Lu2MnSe4 in Fd-3m was studied in r2SCAN, where its largest atomic moment equals 4.36 μB, its magnetisation equals 0.00 T and its lead of parallel spins over the best other order equals -5 meV per magnetic atom.
CoNb₄S₈ in P6₃/mmc was studied in r2SCAN+rVV10, where its volume equals 17.5 Å³ per atom.
Within r2SCAN, Hf₂Ni₃Ga₅ in Cmc2₁ is found to have a magnetic moment of 0.00 μB per atom.
Sr₂TcO₄ in I4/mmm was studied in r2SCAN, where its magnetic moment equals 0.00 μB per atom.
Ir₂Pt₄Si₅ in P2₁/m was studied in r2SCAN, where its shear modulus equals 75.1 GPa and its Young's modulus equals 201 GPa.
La₄Mo₂O₁₁ in P4₂/n was studied in r2SCAN+U, where its bulk modulus equals 133 GPa.
Within r2SCAN+rVV10, Mg₂CdTe₃ (133̄) in Cc is found to have a surface energy of 0.44 J/m².
Sc₃OsCu₂ in P3̄m1 was studied in r2SCAN, where its density equals 7.47 g/cm³, its energy above competing phases equals -2 meV/atom, its cohesive energy equals 5.04 eV/atom and its states at Fermi level equals 0.64 per eV per atom.
Within r2SCAN, perovskite samarium nickel oxide in Pnma is found to have a formation energy of -2.49 eV per atom.
Within r2SCAN, Sr₂BiRuO₆ in C2/m is found to have a magnetic moment of 0.00 μB per atom.
Within HSE06, BaP2 in P21/c is found to have a computed least direct gap of 1.15 eV and a computed band gap with spin-orbit coupling of 1.15 eV.
Within r2SCAN, CaMg₄Au in Pmma is found to have a magnetic moment of 0.00 μB per atom.
Within r2SCAN+rVV10, Cd4TeSe3 in Pmm2 is found to have a density of 5.66 g/cm³, an energy above competing phases of 8 meV/atom and a cohesive energy of 2.66 eV/atom.
Within rev-vdW-DF2, CdI2-type zirconium(IV) telluride is found to have a magnetic moment of 0.00 μB per atom.
Cs₂Pd₃ in C2/m was studied in r2SCAN, where its volume equals 41.1 Å³ per atom.
Mg3Si9B36C in R3m was studied in r2SCAN, where its volume equals 9.8 Å³ per atom.
Within r2SCAN+rVV10, Ba₂Sc₂O₅ in Pbam is found to have a shear modulus of 55 GPa and a Young's modulus of 141 GPa.
Cu₃MoSe₄ in P4̄3m was studied in r2SCAN+rVV10, where its largest atomic moment equals 0.62 μB, its magnetisation equals 0.07 T, its size of the spin polarisation at Fermi level equals 100 % and its lead of parallel spins over the best other order equals 12 meV per magnetic atom.
Within r2SCAN, Mg₂AsN₃ (010) in Cmc2₁ is found to have a surface energy of 1.51 J/m².
Sr2ZnMoO6 in I4/m was studied in AFQMC on cohesion (with the RPA's size correction), where its cohesive energy by AFQMC equals 5.33 eV per atom and its share of the cohesive energy that comes from correlation equals 46.4 %.
SrSiN₂ in Cmce was studied in r2SCAN, where its computed band gap equals 3.15 eV. As measured, SrSiN2 (P21/c) has a band gap of 4.2 eV (powder, diffuse reflectance).
MgGa₂HfN₄ in I4̄2m was studied in HSE06, where its computed least direct gap equals 4.11 eV and its computed band gap with spin-orbit coupling equals 3.43 eV.
Fe₂CoAl (011) in Immm was studied in r2SCAN, where its surface energy equals 2.49 J/m².
pyrite-type magnesium ditelluride in Pa3̄ was studied in HSE06, where its computed least direct gap equals 1.84 eV.
The (0001) surface of AlAsO3 in R-3 was studied in r2SCAN, where its ionization energy equals 6.00 eV.
Within r2SCAN, L21 Co₂TaAl (elements: metals) is found to have an energy of the cheapest swap of two unlike atoms of 1.81 eV.
orthorhombic beryllium silicon nitride (210) was studied in r2SCAN+rVV10 (remark: may be polar), where its surface energy equals 3.04 J/m².
Within AFQMC on cohesion (against r2SCAN), potassium metaarsenite (KAsO₂) in Cc is found to have a correction by AFQMC to the cohesive energy of 0.03 eV per atom.
Se in R-3 was studied in HSE06, where its computed band gap equals 2.03 eV. In experiments on Se (R-3), the band gap is 1.9 eV (rhombohedral (Se6 rings)).
Within r2SCAN+rVV10, Sr₂(CN₂)Cl₂ in C2/m is found to have a magnetic moment of 0.00 μB per atom.
BaNi₂Ga₅ in Immm was studied in r2SCAN, where its shear modulus equals 49 GPa and its Young's modulus equals 118 GPa.
Within r2SCAN, CoNb₃S₆ in P6₃22 (remark: not an altermagnet) is found to have a mean altermagnetic splitting of 0.000 eV, a largest altermagnetic splitting of 0.00 eV and a spin polarisation of a current along its best direction of 0.00 %.